Benchmark for Nd3CoGaS7 (P63)

Lattice constant a. Calculations give 9.825 Å with PBE. Experiment gives 9.82 Å (powder XRD).

Lattice constant c. Calculations give 6.245 Å with PBE. In the lab it is 6.06 Å (powder XRD).